Calculated properties

Formula, Symmetry, Theory, Volume [Å³/atom], experiment
PrSF, P4/nmm, DFT (r2SCAN), 18.4, volume 18.13 Å³/atom (diffraction)